DFT results

Formula; Symmetry; System; Theory; Result; experiment
Sc2Te2Se; Cc; +3% shear strain between [010] and [001]; GW (G₀W₀@HSE06); calculated minimum direct band gap 1.749 eV; -
NaC2O2; C2/m; -; DFT-HSE06; calculated minimum direct band gap 3.839 eV; -
MgZnO2; P63mc; at 3 GPa; TPSSh; calculated minimum direct band gap 2.727 eV; MgZnO2 (alloy, P63mc): band gap = 4.5 eV (film)
Sn2OFBr; Cmme; +5.4% shear strain between [010] and [001]; DFT-r2SCAN; calculated minimum direct band gap 2.256 eV; -
Sn2ZnMgAs4; I-4; -; r2SCANh; calculated minimum direct band gap 1.030 eV; -
CuNa2As; Cmcm; -1% uniaxial strain along [001]; DFT-HSE06; "calculated minimum direct band gap 1.391 eV; ΔE vs. the undeformed cell 0.320 meV atom⁻¹; stress along the uniaxial loading direction (positive for tension) -0.490 GPa"; -
chalcopyrite SnZnN2; I-42d; +2% uniaxial strain along [001]; B1WC; calculated minimum direct band gap 1.006 eV; -
ZnO; I4cm; -1.5% biaxial strain in the (110) plane; DFT-HSE06; calculated minimum direct band gap 2.685 eV; unstrained ZnO (P63mc): band gap = 3.3 eV (298 K)
FrKF2; R-3m; -; DFT (LDA); calculated minimum direct band gap 4.917 eV; -
ZnCdMg2S4; Amm2; -; DFT-PBEsol; calculated minimum direct band gap 2.140 eV; -
MgHg2ZnTe4; R3m; -; PBE0; calculated minimum direct band gap 1.345 eV; -
rhombohedral MoS2; -; -; DSH; calculated minimum direct band gap 2.167 eV; -
Al2In3P4Sb; Imm2; -; DFT-HSE06; "calculated minimum direct band gap 1.310 eV; hole effective mass (harmonic mean over directions) 0.351 m_0"; -
CsHO; Cmc21; +3% biaxial strain in the (001) plane; DD-r2SCANH; calculated minimum direct band gap 7.345 eV; -
anti-K2NiF4-type Bi2Ca4O; -; -; HSEsol; calculated minimum direct band gap 1.768 eV; -
BN; F-43m; -; DD-r2SCANH; calculated minimum direct band gap 11.45 eV; BN (hexagonal (layered), P63/mmc): smallest direct gap = 6.42 eV (film, 300 K, photocurrent excitation spectroscopy)
Hg4SSe2Te; Pmm2; on the lattice of Cd4SSe2Te; r2SCAN0; calculated minimum direct band gap 0.687 eV; -
Ba3STe2; I4/mmm; -; DD-r2SCANH; calculated minimum direct band gap 2.939 eV; -
HSe; P-1; -; BEEF-vdW; calculated minimum direct band gap 0.515 eV; -
Bi2Ca2RbCs; P4mm; -; RS-DDH; calculated minimum direct band gap 1.726 eV; -
BiTlAg2Cl6; R3; +1% biaxial strain in the (0001) plane; DD-PBE0; calculated minimum direct band gap 4.817 eV; -
kesterite ZnAg2GeS4; I-4; -; DFT-HSE06; calculated minimum direct band gap 2.158 eV; ZnAg2GeS4 (tetragonal, I-42m): band gap = 2.5 eV
SnLiCsBr4Cl2; C2; -3% biaxial strain in the (001) plane; optB88-vdW; calculated minimum direct band gap 2.217 eV; -
Al3NAs2; I-4m2; -0.75% uniaxial strain along [110]; DFT-HSE06; calculated minimum direct band gap 0.925 eV; -